Simulation summary

PW91 predicts that rocksalt hafnium mononitride in Fm$\bar{3}$m, no. 225 has an average DOS within approximately ±0.4 eV of the Fermi level of 0.302 states/eV per atom.
PBE+SOC gives bcc iron an average DOS within approximately ±0.4 eV of the Fermi level of 0.938 states/eV per atom and a largest local spin magnetic moment μ$_{spin}$ of 2.241 μ_B. Experiment gives Fe (Im-3m) an ordered moment of 2.2 μB (for Fe, polarized neutron diffraction).
PBEsol gives the point defect $\mathrm{Ni_{Co}}^{×}$ in CoNiCu$_{4}$ in R$\bar{3}$m, no. 166 (24-site supercell) an average DOS within approximately ±0.4 eV of the Fermi level of 0.957 states/eV per atom, a DOS spin polarization near E$_{F}$ of -37.18 %, a total spin moment per cell of 4.236 μ_B and a largest local spin magnetic moment μ$_{spin}$ of 1.410 μ_B.
PBE gives the point defect $\mathrm{W_{Nb}}$ in TaNb$_{2}$N$_{3}$ in P$\bar{6}$m2, no. 187 (1 out of 8) (remark: doubtful: the average over energy may be far from the value at the Fermi level itself, and can even change the other way) an average DOS within approximately ±0.4 eV of the Fermi level of 0.098 states/eV per atom.
PBEsol gives ZrSeTe in P-3m1 an average DOS within approximately ±0.4 eV of the Fermi level of 0.268 states/eV per atom.
PBEsol gives CsMn2P2 in I4/mmm an average DOS within approximately ±0.4 eV of the Fermi level of 0.673 states/eV per atom, a DOS spin polarization near E$_{F}$ of -59.52 % and a largest local spin magnetic moment μ$_{spin}$ of 1.674 μ_B. As measured, it has an ordered moment of 2.94 μB (for Mn, at 3.5 K, by neutron diffraction, on a powder).
LDA (VWN) predicts that CaIrS$_{3}$ in Cmcm, no. 63 (remark: doubtful) has an average DOS within approximately ±0.4 eV of the Fermi level of 0.595 states/eV per atom.
PBE gives Rb substituting for K (site 2 of 2) in KO3 in I4/mcm (1 in 8) (remark: doubtful) an average DOS within approximately ±0.4 eV of the Fermi level of 0.664 states/eV per atom.